{"formula": "lead(II) oxide", "sg": "Fm-3m", "case": "on the lattice of BaO", "xc": "DFT (PBEsol)", "v_L (polycrystal) [km/s]": 2.715, "shear sound speed (polycrystalline) [km/s]": 1.552, "θ_D^el [K]": 186.3}
{"formula": "AsS", "sg": "C2/c", "case": "at 6 GPa", "expt.": "AsS (C2/c) at ambient pressure: volume = 25.38 Å³/atom (diffraction)", "xc": "MACE-MPA-0+D3(BJ) (machine-learned potential)", "mean atomic volume [A^3/atom]": 20}
{"formula": "Zn3SnSi2O8", "sg": "C2/m", "xc": "SevenNet-l3i5 (machine-learned potential)", "frequency of the lowest Γ-point optical mode (negative values denote imaginary frequencies) [cm-1]": -66.67}
{"formula": "C25H23NO", "sg": "C2", "expt.": "a = 18.188, b = 7.049, c = 17.257 Å (single crystal, single-crystal X-ray diffraction with a low-temperature system, on the paper's own axes)", "xc": "rVV10", "a-axis length [angstrom]": 17.80, "lattice parameter b [angstrom]": 6.953, "c-axis lattice parameter [angstrom]": 17.23, "density ρ [g/cm3]": 1.285, "mean nearest-neighbour (NN) spacing [angstrom]": 1.147, "angle β between the conventional lattice vectors a and c [°]": 121.0}